Computed values

LaVO4 [I41/a], (001) surface, 5.9 Å film | r2SCAN+D3(BJ)-ATM | calculated energy gap 3.7 eV [observed: bulk LaVO4 (monoclinic monazite, P21/c): band gap 3.5 eV (powder)]
AlGa7N5P3 [Pm, monoclinic], As substitutional on N (As_{N}) (site 1 of 5), site fraction 1/10 | HSE06 hybrid DFT | substitutional energy 0.6 eV
In2Ti3Se6 (010) [C2/m, monoclinic], film thickness 5.3 Å | r2SCAN meta-GGA | ionization potential 4.7 eV
Ti2ZrN3 [I4/mmm, tetragonal], neutral vacant N site (Va_{N}) (next to 2 Ti and 4 Zr), 30-atom host supercell, chemical potentials taken from the elemental phases | SevenNet-l3i5 (machine-learned potential) | defect formation energy 2.8 eV
Sn3CuAu (100) [P-1, triclinic], film thickness 7.7 Å | HSE06 hybrid DFT | calculated energy gap 0.0 eV
K2CsCl3 (010) [Immm, orthorhombic], film thickness 9.8 Å | HSE12 | electron affinity (EA) 0.8 eV
Ru4TiSi3 [Pmmm, orthorhombic] | DFT (PBEsol) | ΔEf -0.8 eV atom⁻¹
SnTeS4 [Pmn21], Bi substituting for Te, 1 in 4 | r2SCAN+D3(BJ) (remark: doubtful: the moment doesn't fit the electron count, so bands are partly filled on this k-mesh) | net spin magnetisation per cell 0.556 μB | maximum spin magnetic moment on a single atom 0.078 μB